HSE06 gives Ba2MgF6 (P-3m1, #164) a calculated widest gap near the Fermi level of 9.536 eV and a calculated gap between filled and empty levels of 9.536 eV. r2SCAN+rVV10+SOC gives Sc2AlN3 (Pmmn, #59) a calculated widest gap near the Fermi level of 0.798 eV and a calculated gap between filled and empty levels of 0.798 eV. LAK predicts that a neutral In-on-Al antisite (5-fold site) in Sc3InAl2N6 (Cm) (36-atom cell) has a calculated widest gap near the Fermi level of 2.026 eV and a calculated gap between filled and empty levels of 2.026 eV. HSE06 predicts that a neutral tantalum monovacancy (VTa) in LiSr3TaO6 (R-3c, #167) (44-site supercell) has a calculated widest gap near the Fermi level of 4.050 eV, a calculated gap between filled and empty levels of 0.383 eV, a net spin moment of the cell of 5 μB and a largest spin moment on one atom of 0.692 μB. r²SCAN gives MgZnMo2N4 (P-3m1, #164) a calculated widest gap near the Fermi level of 0.897 eV and a calculated gap between filled and empty levels of 0.897 eV. DSH gives Au substituting for Ge in GeClBr (Pmn21) (1 in 8) a calculated widest gap near the Fermi level of 2.653 eV and a calculated gap between filled and empty levels of 0.000 eV. HSE06 predicts that substitutional gallium on the magnesium site (GaMg) in MgLaNO (Pca2_1, #29) (1-in-8 replacement) has a calculated widest gap near the Fermi level of 1.779 eV and a calculated gap between filled and empty levels of 0.000 eV. In experiments on undoped CaO (Fm-3m), the band gap is 6.9 eV (direct, optical). HSE06 gives substitutional germanium on the oxygen site (GeO) in lime (CaO) (dopant: Ge, 6.25%) (remark: doubtful) a calculated widest gap near the Fermi level of 1.505 eV. r²SCAN predicts that CaCrF6 (R-3, #148) has a calculated widest gap near the Fermi level of 1.813 eV and a calculated gap between filled and empty levels of 0.725 eV. r2SCANh predicts that a neutral tellurium monovacancy (VTe) (next to 5 Pb and 1 Sr) in SrPb3Te4 (Cmmm, #65) (32-site supercell) has a calculated widest gap near the Fermi level of 0.876 eV and a calculated gap between filled and empty levels of 0.876 eV. HSE06 predicts that a neutral Ga-on-P antisite (site 7 of 7) in In3Ga4P7 (R3m) (42-atom cell) (remark: doubtful) has a calculated widest gap near the Fermi level of 0.869 eV. B3PW91 predicts that substitutional germanium on the nitrogen site (GeN) in Na5MoNO4 (Cmcm, #63) (1-in-4 replacement) (remark: doubtful: the run may have ended in a false, metastable or unconverged electronic or spin state) has a calculated widest gap near the Fermi level of 1.152 eV and a calculated gap between filled and empty levels of 0.000 eV. r²SCAN gives the neutral oxygen self-interstitial (O_i) in YAlGe2O7 (C2, #5) (33-site supercell) a calculated widest gap near the Fermi level of 3.682 eV and a calculated gap between filled and empty levels of 3.682 eV. LDA predicts that Zn4SSe3 (P-43m) has a calculated widest gap near the Fermi level of 1.443 eV and a calculated gap between filled and empty levels of 1.443 eV. HSEsol gives a neutral strontium monovacancy (VSr) in SrTeO4 (I4_1/a, #88) (24-site supercell) (remark: doubtful) a calculated widest gap near the Fermi level of 1.740 eV. HSE06 predicts that a neutral interstitial hydrogen atom (H_i) in Cs2MnF2Cl4 (I4/mmm, #139) (36-site supercell) has a calculated widest gap near the Fermi level of 1.118 eV, a calculated gap between filled and empty levels of 1.118 eV, a net spin moment of the cell of 13 μB and a largest spin moment on one atom of 2.930 μB. HSE06 predicts that substitutional zinc on the cadmium site (ZnCd) in Ag2CdSiSe4 (I-42m, #121) (1-in-4 replacement) has a calculated widest gap near the Fermi level of 1.339 eV and a calculated gap between filled and empty levels of 1.339 eV. HSE06 gives Pb4CdSTe4 (P-1) (remark: doubtful: the k-points may have missed a band edge, or a crossing of bands) a calculated widest gap near the Fermi level of 0.997 eV and a calculated gap between filled and empty levels of 0.997 eV. PBEsol gives a neutral Ni-on-I antisite in LiNi2IO6 (R3) (40-atom cell) a calculated widest gap near the Fermi level of 0.308 eV. r²SCAN gives the neutral calcium self-interstitial (Ca_i) in RbCaVCl6 (P312, #149) (27-site supercell) a calculated widest gap near the Fermi level of 2.382 eV and a calculated gap between filled and empty levels of 0.000 eV. HSE06 predicts that substitutional strontium on the barium site (SrBa) in BaZrAs2O8 (C2/m, #12) (1-in-4 replacement) has a calculated widest gap near the Fermi level of 5.707 eV and a calculated gap between filled and empty levels of 5.707 eV. In experiments on undoped Mg2SiO4 (forsterite, Pnma), the band gap is 8.8 eV (298 K, approximate value). DD-RSH-CAM predicts that substitutional carbon on the oxygen site (CO) in ringwoodite (Mg2SiO4) (1-in-32 replacement) has a calculated widest gap near the Fermi level of 6.332 eV, a calculated gap between filled and empty levels of 6.332 eV, a net spin moment of the cell of 2 μB and a largest spin moment on one atom of 1.042 μB. HSE06 predicts that InGa7As3Sb5 (Pm, #6) has a calculated widest gap near the Fermi level of 0.231 eV and a calculated gap between filled and empty levels of 0.231 eV. Experimentally, CuSbS2 (Pnma) has an optical gap of 1.5 eV (surface oxidised to antimony oxide, optical measurements). revM11 gives substitutional arsenic on the copper site (AsCu) in chalcostibite CuSbS2 (1-in-8 replacement) (remark: doubtful) a calculated widest gap near the Fermi level of 4.004 eV and a calculated gap between filled and empty levels of 4.004 eV. HSE06 predicts that substitutional titanium on the lutetium site (TiLu) (site 2 of 2) in Lu2TaNbO8 (P2, #3) (1-in-4 replacement) has a calculated widest gap near the Fermi level of 2.628 eV, a calculated gap between filled and empty levels of 2.536 eV, a net spin moment of the cell of 1 μB and a largest spin moment on one atom of 0.721 μB. Experimentally, undoped LaPO4 (P21/c) has an optical gap of 8.0 eV (host exciton creation energy near 10 K). PBEsol+D3 predicts that F substituting for O (site 2 of 4) in LaPO4 (P21/c) (1 in 16) has a calculated widest gap near the Fermi level of 4.562 eV and a calculated gap between filled and empty levels of 0.128 eV. DD-r2SCANH predicts that NbTeBr3 (P2/c) has a calculated widest gap near the Fermi level of 1.926 eV and a calculated gap between filled and empty levels of 1.926 eV. LDA gives a neutral interstitial copper atom (Cu_i) in B4P3As (Amm2, #38) (32-site supercell) a calculated widest gap near the Fermi level of 1.084 eV and a calculated gap between filled and empty levels of 0.000 eV. Experiment gives undoped HgS (red HgS, P3121) a band gap of 2.1 eV. HSE06+D3(BJ) predicts that Sn substituting for S in cinnabar (HgS) (P3221) (1 in 12) has a calculated widest gap near the Fermi level of 0.778 eV and a calculated gap between filled and empty levels of 0.778 eV. SCAN+rVV10 predicts that substitutional arsenic on the silicon site (AsSi) (site 2 of 3) in Ge2Si3 (I-4m2, #119) (1-in-18 replacement) has a calculated widest gap near the Fermi level of 0.520 eV and a calculated gap between filled and empty levels of 0.000 eV. r2SCAN0 predicts that Se substituting for Cl in CsYSnCl6 (P312) (2.78% Se) has a calculated widest gap near the Fermi level of 2.483 eV, a calculated gap between filled and empty levels of 2.149 eV, a net spin moment of the cell of 1 μB and a largest spin moment on one atom of 0.259 μB. When GaSe (P-6m2) is measured, the band gap is 2.0 eV (300 K). CAM-B3LYP predicts that GaSe (P-6m2) has a calculated widest gap near the Fermi level of 4.297 eV and a calculated gap between filled and empty levels of 4.297 eV.